{"compound": "hafnium nickel silicide (HfNi2Si2)", "space_group": "I4/mmm", "system": "(100)-oriented surface, 5.6 Å thin film", "method": "WC", "work function [eV]": 4.48}
{"compound": "cobalt nickel telluride (CoNiTe4)", "space_group": "P-3m1", "system": "(10-10)-oriented surface, 13.3 Å thin film", "method": "PBE", "density of states within about 0.2 eV of the Fermi energy [states/eV per atom]": 0.593}
{"compound": "tungsten molybdenum sulfide (W2MoS6)", "system": "nanosheet", "method": "LDA", "EA [eV]": 4.31}
{"compound": "copper germanium telluride", "space_group": "Imm2", "method": "PBEsol", "cell parameter a [Å]": 4.269, "lattice parameter b [Å]": 12.55, "c lattice constant [Å]": 5.861, "density [g cm⁻³]": 6.161, "nearest-neighbor distance averaged over all atoms [Å]": 2.544, "min. internuclear distance [Å]": 2.528, "measured": "a = 4.212 Å (X-ray powder diffraction, on the paper's own axes); Cu2GeTe3 (phase not stated): density = 5.92 g/cm³"}
{"compound": "fluorite-type Al2Cu", "system": "(110)-oriented surface, 4.0 Å thin film", "method": "PBEsol+D3(BJ)", "remark": "doubtful: the k-mesh, or the interpolation on it, may be too coarse", "density of states within about 0.2 eV of the Fermi energy [states/eV per atom]": 0.426}
{"compound": "Nb6AsP5", "space_group": "C2", "system": "Zr replacing Nb (site 4 of 4), 1-in-30 replacement", "method": "PBE", "substitution energy E_sub [eV]": -0.30}
{"compound": "Ru2PtAg intermetallic", "space_group": "P3m1", "system": "Au replacing Ru (site 5 of 6), dopant: Au, 16.7%", "method": "r2SCAN", "cell parameter a [Å]": 2.756, "c lattice constant [Å]": 27.77, "average of the 12 shortest interatomic distances from the doping site [Å]": 2.842, "volumetric strain based on volume per atom [%]": 2.440}
{"compound": "3C-silicon carbide", "space_group": "F-43m", "system": "neutral missing C atom, 54 atoms per supercell", "method": "PBE", "mean outward relaxation of the nearest neighbours around the defect [Å]": 0.022, "maximum change in position of a host atom [Å]": 0.022}
{"compound": "SnGe2O6", "space_group": "C2", "method": "rigid-ion Morse (force field)", "compression modulus [GPa]": 9}
{"compound": "vanadium(III) oxybromide", "space_group": "Pmmn", "method": "PBE+D3(BJ)", "density of states within about 0.2 eV of the Fermi energy [states/eV per atom]": 0.772, "electron spin polarization in an energy window around EF [%]": 100, "largest local magnetic moment (spin contribution) [μB]": 1.496}
{"compound": "IrPt3Ge2Si2", "space_group": "Pm", "system": "As substituting for Ge (next to 2 Ge, 1 Ir and 5 Pt), 25% As", "method": "revPBE", "density of states within about 0.4 eV of the Fermi energy [states/eV per atom]": 0.303}
{"compound": "willemite-II Si3N4", "space_group": "I-43d", "system": "neutral Li interstitial, 28-atom cell", "method": "PBEsol", "maximum change in position of a host atom [Å]": 0.304}
{"compound": "RuAl2 intermetallic", "space_group": "I4/mmm", "system": "(110)-oriented surface, 8.9 Å thin film", "method": "LDA", "remark": "doubtful: it includes the strain energy of another functional's geometry", "γ_surf [J/m2]": 2.18}
{"compound": "Ge2PBr", "system": "neutral P on the Br site in a sheet, with +2% equibiaxial in-plane strain applied to a 32-atom cell", "method": "HSE06@PBE", "calculated largest Eg near the Fermi energy [eV]": 1.033, "calculated energy separation between the highest filled and lowest empty states [eV]": 1.033}
{"compound": "Ti3MoN2", "space_group": "Imm2", "method": "optB86b-vdW", "remark": "doubtful: it includes the strain energy of another functional's geometry", "E_form [eV/atom]": -1.20}
{"compound": "InAl3N3P", "space_group": "Cm", "system": "neutral N interstitial, 24-atom cell, chemical potentials of the pure elements", "method": "PBE+D3", "remark": "doubtful: it includes the strain energy of another functional's geometry", "E_f [eV]": 1.14}
{"compound": "TiNbCN", "space_group": "I-4m2", "method": "PET-MAD-S 1.6 (machine-learned potential)", "E_form [eV/atom]": -1.26}
{"compound": "Ga4P3As", "space_group": "Amm2", "method": "PBE", "calculated largest Eg near the Fermi energy [eV]": 1.365, "calculated energy separation between the highest filled and lowest empty states [eV]": 1.365, "measured": "GaP0.75As0.25 (alloy, F-43m): band gap = 2.12 eV (300 K, indirect, single-crystal epitaxial film, optical measurement)"}
{"compound": "CrB-type niobium monoboride", "space_group": "Cmcm", "system": "(001)-oriented surface, 7.9 Å thin film", "method": "MACE-MPA-0 (machine-learned potential)", "γ_surf [J/m2]": 2.90}
{"compound": "Mn2SiGe", "space_group": "P21", "system": "(100)-oriented surface, 13.9 Å thin film", "method": "PBE", "density of states within about 0.2 eV of the Fermi energy [states/eV per atom]": 0.666, "electron spin polarization in an energy window around EF [%]": -20.68, "largest local magnetic moment (spin contribution) [μB]": 2.914}
{"compound": "CGeSi6", "space_group": "P3m1", "system": "(11-20)-oriented surface, 3.7 Å thin film", "method": "PBE", "γ_surf [J/m2]": 0.62}
{"compound": "hafnium zirconium oxide (HfZr3O8)", "space_group": "P-4m2", "system": "N replacing O (site 2 of 4), dopant: N, 6.25%", "method": "PBEsol", "total spin moment per cell [μB]": 1, "largest local magnetic moment (spin contribution) [μB]": 0.420}
{"compound": "Co2ZrSi2", "space_group": "I4/mmm", "system": "Hf substituting for Zr, 1 in 5", "method": "BLYP", "density of states within about 0.4 eV of the Fermi energy [states/eV per atom]": 0.557}
{"compound": "LiHg3 intermetallic", "system": "(0001) thin film, ca. 7 Å thick, outermost mercury exchanged for gold", "method": "PBEsol", "nearest-neighbor distance averaged over all atoms [Å]": 2.771, "distance between the outermost atomic planes [Å]": 4.826, "distance from a substituent to the closest unsubstituted atom of the slab [Å]": 2.679}